DFT (PBE) run on ordered Ga0.125Al0.875N [Pm] (remark: without LO-TO splitting) finished: highest-frequency Γ mode without LO–TO splitting = 800 1/cm
DFT (r2SCAN) run on CdZnSe2 [P3m1] (remark: without LO-TO splitting) finished: highest-frequency Γ mode without LO–TO splitting = 209 1/cm
MACE-MPA-0+D3(BJ) (machine-learned potential) run on Cu2ScAlO4 [C2/m] (remark: without LO-TO splitting) finished: highest-frequency Γ mode without LO–TO splitting = 720 1/cm
DFT (PBEsol) run on magnesium oxide, +3% biaxial strain in (001), no Poisson relaxation (remark: without LO-TO splitting) finished: highest-frequency Γ mode without LO–TO splitting = 402 1/cm; vs lab value: unstrained MgO (rocksalt, Fm-3m): highest zone-centre phonon 396.5 cm⁻¹ (single crystal, 295 K, infrared reflectance)
DFT (PBEsol) run on L12 Pt3Ag, (110) in-plane biaxial strain of +0.5% (remark: without LO-TO splitting) finished: highest-frequency Γ mode without LO–TO splitting = 205 1/cm
DFT (PBE) run on rock-salt TiN [Fm-3m], +3.6% biaxial strain in the (001) plane, other dimensions held (remark: without LO-TO splitting) finished: highest-frequency Γ mode without LO–TO splitting = 488 1/cm
PET-OMAD-S (machine-learned potential) run on Hf2Zr2Ti3N7 [R3m] (remark: without LO-TO splitting) finished: highest-frequency Γ mode without LO–TO splitting = 573 1/cm
SevenNet-0 (machine-learned potential) run on MgSiN2 [R3m], -1.5% biaxial strain in the (0001) plane (remark: without LO-TO splitting) finished: highest-frequency Γ mode without LO–TO splitting = 1084 1/cm; vs lab value: unstrained MgSiN2 (wurtzite-derived orthorhombic, Pna21): highest zone-centre phonon 1026 cm⁻¹ (powder, Raman)